CaPd2Sn in R-3m by BEEF-vdW -> mean atomic volume 21.6 Å³/atom
Sc4AsP2Te in Cmmm by r2SCAN -> mean atomic volume 20.8 Å³/atom
BaLuO6I in P312, (0001) biaxial strain, ε = +3% by PBEsol -> mean atomic volume 16.8 Å³/atom
Sc4HfCd in P4/mmm by PBEsol -> mean atomic volume 22.3 Å³/atom
In2Ga2SbAs3 in P3m1 by HSE06 -> mean atomic volume 27.2 Å³/atom
MgLu3Y2 in P4/mmm by rev-vdW-DF2 -> mean atomic volume 28.3 Å³/atom
CaMg2AsBi in P3m1 by AM05 -> mean atomic volume 26.6 Å³/atom
Ag2InGaSe4 in I-4 by PBEsol -> mean atomic volume 25.8 Å³/atom
Ag2Al in Cm by HSEsol -> mean atomic volume 16.3 Å³/atom
V2MoP3 in R32 by PBEsol -> mean atomic volume 13.4 Å³/atom
SrIn4 in I4/mmm by BEEF-vdW -> mean atomic volume 31.6 Å³/atom
Pd2Si3 in P63/mmc, -1.2% uniaxial strain along [0001] by r2SCAN+rVV10 -> mean atomic volume 15.6 Å³/atom
Li2CsCl3 in Immm by BEEF-vdW -> mean atomic volume 25.5 Å³/atom
NaLi2P in Fm-3m by MS2 -> mean atomic volume 14.9 Å³/atom
In2B2N2SbAs in Cm by r2SCAN+SOC -> mean atomic volume 16.1 Å³/atom
InGa3Sb3As in Pmm2, -0.75% uniaxial strain along [100] by PBEsol -> mean atomic volume 28.3 Å³/atom
lithium aluminum telluride (LiAlTe2) in P3m1 by r2SCAN+rVV10 -> mean atomic volume 26.2 Å³/atom
Ag2AlGaS4 in I-4 by HSE06 -> mean atomic volume 21.5 Å³/atom
In2NSb in Pmc2_1 by WC -> mean atomic volume 24.0 Å³/atom
PtNi4 in I4/m, -3% uniaxial strain parallel to [110] by HSE06 -> mean atomic volume 12.4 Å³/atom
AgAl5 in Pmmm by EAM (force field) -> mean atomic volume 16.7 Å³/atom
ZrHfAlC in P-3m1 by r2SCAN+D3(BJ)-ATM -> mean atomic volume 16.8 Å³/atom
mercury telluride (HgTe) in F-43m, +2% uniaxial strain parallel to [111] by PBEsol -> mean atomic volume 34.8 Å³/atom [experiment: unstrained HgTe (F-43m): volume 33.70 Å³/atom (diffraction)]
Ag2GeTe3 in Cm by r2SCAN+rVV10 -> mean atomic volume 30.8 Å³/atom